Computed values

crystal; symmetry; case; functional; remark; result; measured
rock-salt GeSe; Fm-3m, no. 225; -; DFT-PBEsol; -; "density ρ 5.850 g/cc; mean distance to the closest neighbouring atom 2.781 Å; lattice constant a 5.563 Å; mean distance d_avg of the 6 nearest atoms from the Se site 2.781 Å"; "a = 5.73 Å (high-temperature cubic B1); GeSe (orthorhombic, Pnma): density = 5.52 g/cm³"
27R-CSi; R3m, no. 160; ε = +1.6% along [11-20], all other strain components zero; GFN1-xTB (tight binding); -; mh* (harmonic average over directions) 0.861 mₑ; unstrained CSi (4H, P63mc): hole mass = 1 m_e (300 K)
Sc2InGa3N6; Pm; +0.75% biaxial strain in the (010) plane; DFT-PBEsol; -; "strain energy Es 1.549 meV atom⁻¹; average in-plane stress (tensile positive) 3.275 GPa"; -
N8Nb5Ta3; P3m1, no. 156; uniaxial [0001] strain of +1.5%; PET-OMAD-S (machine-learned potential); -; cell volume per atom 10.8 Å^3/atom; -
Ba2I2O; Ibam, no. 72; -2.25% equibiaxial strain in (001); DFT-PBE; -; "strain energy Es 5.976 meV atom⁻¹; average in-plane stress (tensile positive) -1.138 GPa"; -
Pb2SeTe; P3m1, no. 156; -; DFT (r2SCAN); -; cell volume per atom 40.3 Å^3/atom; -
Al2AuGaSb4; Cm, no. 8; -; DFT-PBEsol; -; N(E) within ~0.2 eV of EF 0.392 states/eV per atom; -
marcasite-type OsP2; Pnnm, no. 58; ε = +1.6% along [010], all other strain components zero; CHGNet 0.3.0+D3(BJ) (machine-learned potential); -; "strain energy Es 3.006 meV atom⁻¹; stress along the uniaxial loading direction (positive for tension) 3.977 GPa"; -
Na2V6O15; Cm; -; PBE+U; -; cell volume per atom 13.2 Å^3/atom; -
vacancy-ordered double perovskite Cl6Cs2Pt; Fm-3m, no. 225; -0.75% equibiaxial strain in (001); DFT-PBEsol; -; cell volume per atom 29.2 Å^3/atom; unstrained Cl6Cs2Pt (Fm-3m): volume = 29.35 Å³/atom (diffraction)
B2 CoFe; -; -; AM05; -; "N(E) within ~0.2 eV of EF 0.773 states/eV per atom; mean Fermi velocity ⟨vF⟩ 3.193 10⁵ m/s; spin polarization P close to the Fermi level -62.59 %; maximum atom-resolved spin moment 2.748 μB"; ordered moment = 2.9 μB (for Fe)
BiIn; Pmmn, no. 59; ε_biax = -3% in the (001) plane, all other strains zero; DFT-PBEsol; doubtful; "mean Fermi velocity ⟨vF⟩ 10.41 10⁵ m/s; strain energy Es 22.39 meV atom⁻¹"; -
zinc-blende SZn; -; -2.4% equibiaxial strain in (001); HSE06@PBE; -; calculated lowest direct band-gap energy E_dir 3.176 eV; unstrained SZn (sphalerite, F-43m): band gap = 3.6 eV (at Γ)
fluorite-type O2Sn; -; -; DFT-PBEsol; -; "density ρ 7.593 g/cc; mean distance to the closest neighbouring atom 2.204 Å; lattice constant a 5.090 Å; mean distance d_avg of the 8 nearest atoms from the Sn site 2.204 Å"; O2Sn (phase not stated): density = 6950 kg/m³, or 6.95 g/cm³ (tetragonal)
GeO8SnTi2; P3, no. 143; at 6 GPa; DFT (r2SCAN); -; dilatation ΔV/V -20.65 %; -
B2Ti; P6/mmm, no. 191; at 16 GPa; DFT (r2SCAN); -; "lattice constant a 2.979 Å; lattice constant c 3.153 Å; density ρ 4.763 g/cc; mean distance to the closest neighbouring atom 1.924 Å"; "B2Ti (AlB2 type, P6/mmm) at ambient pressure: a = 3.025, c = 3.233 Å; B2Ti (P6/mmm) at ambient pressure: density = 4.5 g/cm³ (whisker)"
ilmenite-type O3SnZn; R-3, no. 148; +2% equibiaxial strain in (0001); PET-OMat-S (machine-learned potential); without LO-TO splitting; highest optical phonon frequency at Γ 562 cm-1; -
CrGeTe3; -; 2D form, isotropic in-plane strain of +2.4%; revPBE; -; maximum atom-resolved spin moment 3.131 μB; -
FeB-type SiTi; Pnma, no. 62; -; DFT (r2SCAN); -; N(E) within ~0.2 eV of EF 0.274 states/eV per atom; -
Al6CoRu3; P3m1, no. 156; -; AM05; -; formation energy -0.39 eV per atom; -
Zr2NTe; Pmm2; -; DFT-PBE; -; N(E) within ~0.2 eV of EF 0.585 states/eV per atom; -
Ge2S8TiZr; Immm, no. 71; -; DFT (LDA); -; N(E) within ~0.4 eV of EF 0.237 states/eV per atom; -
AsGa4Sb3; R3m, no. 160; in the In4AsSb3 lattice; DFT-PBEsol; -; "mean distance to the closest neighbouring atom 2.736 Å; mean distance d_avg of the 4 nearest atoms from the Ga site 2.779 Å"; -
S4SnTa; -; 2D form, isotropic in-plane strain of +2%; DFT-PBE; -; E_vac − EF 5.71 eV; -